Calculated properties

AlVO3 (P21/m, no. 11); r²SCAN+U; linear pressure coefficient of E_g: -4.6 meV/GPa; theoretical hydrostatic deformation potential of the gap (dE_g/dlnV): 0.58 eV; theoretical volume deformation potential of the minimum direct band gap: 0.57 eV; d ln μ/d ln V of the magnetic moment μ: 0.22; bulk modulus (K): 128 GPa
double perovskite Sr2InSbO6; r2SCAN; linear pressure coefficient of E_g: 65.7 meV/GPa; theoretical hydrostatic deformation potential of the gap (dE_g/dlnV): -10.1 eV; theoretical volume deformation potential of the minimum direct band gap: -10.1 eV; bulk modulus (K): 153 GPa
La3NS3 (Pnma, no. 62); r2SCAN; linear pressure coefficient of E_g: -113 meV/GPa; theoretical hydrostatic deformation potential of the gap (dE_g/dlnV): 5.61 eV; theoretical volume deformation potential of the minimum direct band gap: 4.01 eV; bulk modulus (K): 49.7 GPa
C14H18N12O8Zn (P-1, no. 2); r²SCAN+rVV10; linear pressure coefficient of E_g: -38.2 meV/GPa; theoretical hydrostatic deformation potential of the gap (dE_g/dlnV): 0.49 eV; theoretical volume deformation potential of the minimum direct band gap: 0.41 eV; bulk modulus (K): 12.9 GPa
BaAg2ZnF8 (P-1, no. 2); r2SCAN; linear pressure coefficient of E_g: 5.6 meV/GPa; theoretical hydrostatic deformation potential of the gap (dE_g/dlnV): -0.25 eV; theoretical volume deformation potential of the minimum direct band gap: -0.41 eV; d ln μ/d ln V of the magnetic moment μ: 0.00; bulk modulus (K): 44.6 GPa
β-zinc diphosphide (P21/c, no. 14); r2SCAN; linear pressure coefficient of E_g: 5.4 meV/GPa; theoretical hydrostatic deformation potential of the gap (dE_g/dlnV): -0.41 eV; theoretical volume deformation potential of the minimum direct band gap: -0.41 eV; bulk modulus (K): 75.6 GPa [experiment: bulk modulus 64.5 GPa (single crystal, ultrasonic velocities)]
LaAuOS (Cmme, no. 67); r2SCAN; linear pressure coefficient of E_g: -16.2 meV/GPa; theoretical hydrostatic deformation potential of the gap (dE_g/dlnV): 1.33 eV; theoretical volume deformation potential of the minimum direct band gap: 0.93 eV; bulk modulus (K): 82.1 GPa
LaAgAsF (P4/nmm, no. 129); r2SCAN; linear pressure coefficient of E_g: -27.3 meV/GPa; theoretical hydrostatic deformation potential of the gap (dE_g/dlnV): 2.46 eV; theoretical volume deformation potential of the minimum direct band gap: 2.17 eV; bulk modulus (K): 90.4 GPa
LaAg4In (F-43m); r2SCAN; linear pressure coefficient of E_g: -7.6 meV/GPa; theoretical hydrostatic deformation potential of the gap (dE_g/dlnV): 0.63 eV; theoretical volume deformation potential of the minimum direct band gap: -1.52 eV; bulk modulus (K): 82.7 GPa
Cu2MgTiS4 (I-42m, no. 121); r2SCAN; linear pressure coefficient of E_g: 8.5 meV/GPa; theoretical hydrostatic deformation potential of the gap (dE_g/dlnV): -0.66 eV; theoretical volume deformation potential of the minimum direct band gap: -0.66 eV; bulk modulus (K): 77.5 GPa
InTeI (P21/c); r²SCAN+rVV10; linear pressure coefficient of E_g: -109 meV/GPa; theoretical hydrostatic deformation potential of the gap (dE_g/dlnV): 1.44 eV; theoretical volume deformation potential of the minimum direct band gap: 1.44 eV; bulk modulus (K): 13.2 GPa
AgPS2 (C2/c, no. 15); r2SCAN; linear pressure coefficient of E_g: -124 meV/GPa; theoretical hydrostatic deformation potential of the gap (dE_g/dlnV): 2.42 eV; theoretical volume deformation potential of the minimum direct band gap: 1.07 eV; bulk modulus (K): 19.4 GPa
Al2GeO4 (Ama2, no. 40); r2SCAN; linear pressure coefficient of E_g: 60.0 meV/GPa; theoretical hydrostatic deformation potential of the gap (dE_g/dlnV): -3.54 eV; bulk modulus (K): 59.1 GPa
Sb3O4F (P2/c, no. 13); r2SCAN; linear pressure coefficient of E_g: -87.7 meV/GPa; theoretical hydrostatic deformation potential of the gap (dE_g/dlnV): 2.94 eV; theoretical volume deformation potential of the minimum direct band gap: 3.52 eV; bulk modulus (K): 33.5 GPa
TiMoTe3F (P3m1); r²SCAN+rVV10; linear pressure coefficient of E_g: -26.1 meV/GPa; theoretical hydrostatic deformation potential of the gap (dE_g/dlnV): 0.91 eV; theoretical volume deformation potential of the minimum direct band gap: -0.88 eV; d ln μ/d ln V of the magnetic moment μ: 0.27; bulk modulus (K): 35.0 GPa
Pb2TmSbO6 (C2/m, no. 12); r2SCAN (remark: 4f levels left out); linear pressure coefficient of E_g: -5.5 meV/GPa; theoretical hydrostatic deformation potential of the gap (dE_g/dlnV): 0.83 eV; theoretical volume deformation potential of the minimum direct band gap: 0.76 eV; bulk modulus (K): 151 GPa